Calculated properties

Q: What does r2SCAN+rVV10 give for Cs2MgCd2Se4 (C2/m)?
A: The n-type DOS effective mass is 0.23 m₀, the conduction band effective density of states Nc at 300 K is 2.8e+18 cm^-3, the energy separation between the two lowest conduction bands is 1.07 eV, the effective mass of holes is 1.3 m₀, the mdh* is 3.3 m₀ and the effective density of states for holes at T = 300 K is 1.5e+20 cm^-3.

Q: What does r2SCAN+rVV10 give for Cs3Na3CdCl8 (R-3m)?
A: The n-type DOS effective mass is 0.51 m₀, the conduction band effective density of states Nc at 300 K is 9.2e+18 cm^-3, the energy separation between the two lowest conduction bands is 0.82 eV, the effective mass of holes is 9.2 m₀, the mdh* is 13 m₀ and the effective density of states for holes at T = 300 K is 1.2e+21 cm^-3.

Q: What does r2SCAN+U give for double perovskite Ba2MnMoO6 (Fm-3m)?
A: The n-type DOS effective mass is 4.0 m₀, the conduction band effective density of states Nc at 300 K is 2e+20 cm^-3, the energy separation to the next conduction band of the same spin is 0.23 eV, the effective mass of holes is 6.1 m₀, the mdh* is 12 m₀ and the effective density of states for holes at T = 300 K is 9.9e+20 cm^-3.

Task: estimate the r2SCAN+U result for Rb2CrF5 (Pnma).
Answer: n-type DOS effective mass 30 m₀, conduction band effective density of states Nc at 300 K 4.1e+21 cm^-3, energy separation to the next conduction band of the same spin 0.00 eV, mdh* 40 m₀, effective density of states for holes at T = 300 K 6.3e+21 cm^-3 and splitting between the top valence band and the next same-spin band 0.00 eV

Q: What does r2SCAN+rVV10 give for SrScInBr6 (P-31c)?
A: The n-type DOS effective mass is 4.2 m₀, the conduction band effective density of states Nc at 300 K is 2.2e+20 cm^-3, the energy separation between the two lowest conduction bands is 0.02 eV, the effective mass of holes is 0.70 m₀, the mdh* is 0.67 m₀ and the effective density of states for holes at T = 300 K is 1.4e+19 cm^-3.

Task: estimate the r2SCAN+rVV10 result for SnReO4Cl (Pmn2_1).
Answer: n-type DOS effective mass 6.4 m₀, conduction band effective density of states Nc at 300 K 4e+20 cm^-3, energy separation between the two lowest conduction bands 0.00 eV, effective mass of holes 8.2 m₀, mdh* 14 m₀ and effective density of states for holes at T = 300 K 1.3e+21 cm^-3

Task: estimate the r2SCAN+U result for Sr3LaMn2Ti2O12 (P1).
Answer: n-type DOS effective mass 3.7 m₀, conduction band effective density of states Nc at 300 K 1.8e+20 cm^-3, energy separation to the next conduction band of the same spin 0.50 eV, effective mass of holes 6.3 m₀, mdh* 6.4 m₀ and effective density of states for holes at T = 300 K 4e+20 cm^-3

Q: What does r2SCAN+rVV10 give for orthorhombic cesium lead bromide (Pnma)?
A: The n-type DOS effective mass is 0.47 m₀, the conduction band effective density of states Nc at 300 K is 8.1e+18 cm^-3, the energy separation between the two lowest conduction bands is 0.00 eV, the effective mass of holes is 0.29 m₀, the mdh* is 0.28 m₀ and the effective density of states for holes at T = 300 K is 3.6e+18 cm^-3.
Experiment gives CsPbBr3 (Pnma) a hole mass of 0.26 m_e (angle-resolved photoelectron spectroscopy).

Task: estimate the r2SCAN+rVV10 result for Tl2NpI2Br4 (C2/m).
Answer: n-type DOS effective mass 10 m₀, conduction band effective density of states Nc at 300 K 8.5e+20 cm^-3, energy separation to the next conduction band of the same spin 0.03 eV, effective mass of holes 4.6 m₀, mdh* 4.3 m₀ and effective density of states for holes at T = 300 K 2.3e+20 cm^-3

Q: What does r2SCAN+rVV10 give for C13H10BrNO2 (P-1)?
A: The n-type DOS effective mass is 9.6 m₀, the conduction band effective density of states Nc at 300 K is 7.5e+20 cm^-3, the energy separation between the two lowest conduction bands is 0.07 eV, the effective mass of holes is 6.5 m₀, the mdh* is 7.0 m₀ and the effective density of states for holes at T = 300 K is 4.7e+20 cm^-3.

Task: estimate the r2SCAN meta-GGA result for CsHF3 (P21/c).
Answer: n-type DOS effective mass 43 m₀, conduction band effective density of states Nc at 300 K 7e+21 cm^-3, energy separation between the two lowest conduction bands 0.00 eV, effective mass of holes 10 m₀, mdh* 22 m₀ and effective density of states for holes at T = 300 K 2.5e+21 cm^-3

Q: What does r2SCAN+rVV10 give for ordered Mg0.5Hg0.5Se (Cm)?
A: The n-type DOS effective mass is 0.14 m₀, the conduction band effective density of states Nc at 300 K is 1.3e+18 cm^-3, the energy separation between the two lowest conduction bands is 2.93 eV, the effective mass of holes is 0.90 m₀, the mdh* is 3.2 m₀ and the effective density of states for holes at T = 300 K is 1.4e+20 cm^-3.

Q: What does r2SCAN+rVV10 give for Cs5PtO2Se (P4/mmm)?
A: The n-type DOS effective mass is 6.0 m₀, the conduction band effective density of states Nc at 300 K is 3.6e+20 cm^-3, the energy separation to the next conduction band of the same spin is 0.35 eV, the effective mass of holes is 3.4 m₀, the mdh* is 3.9 m₀ and the effective density of states for holes at T = 300 K is 2e+20 cm^-3.

Task: estimate the r2SCAN meta-GGA result for neodymium orthoantimonate (P2_1/c).
Answer: n-type DOS effective mass 0.55 m₀, conduction band effective density of states Nc at 300 K 1e+19 cm^-3, energy separation between the two lowest conduction bands 1.64 eV, effective mass of holes 5.9 m₀, mdh* 8.4 m₀ and effective density of states for holes at T = 300 K 6.2e+20 cm^-3

Task: estimate the r2SCAN+U result for V3OF5 (C2/m).
Answer: n-type DOS effective mass 6.5 m₀, conduction band effective density of states Nc at 300 K 4.2e+20 cm^-3, energy separation to the next conduction band of the same spin 0.94 eV, mdh* 24 m₀, effective density of states for holes at T = 300 K 3e+21 cm^-3 and splitting between the top valence band and the next same-spin band 0.09 eV

Task: estimate the r2SCAN+U result for NiSnF4 (P-1).
Answer: n-type DOS effective mass 4.3 m₀, conduction band effective density of states Nc at 300 K 2.3e+20 cm^-3, energy separation to the next conduction band of the same spin 0.07 eV, effective mass of holes 1.7 m₀, mdh* 2.1 m₀ and effective density of states for holes at T = 300 K 7.6e+19 cm^-3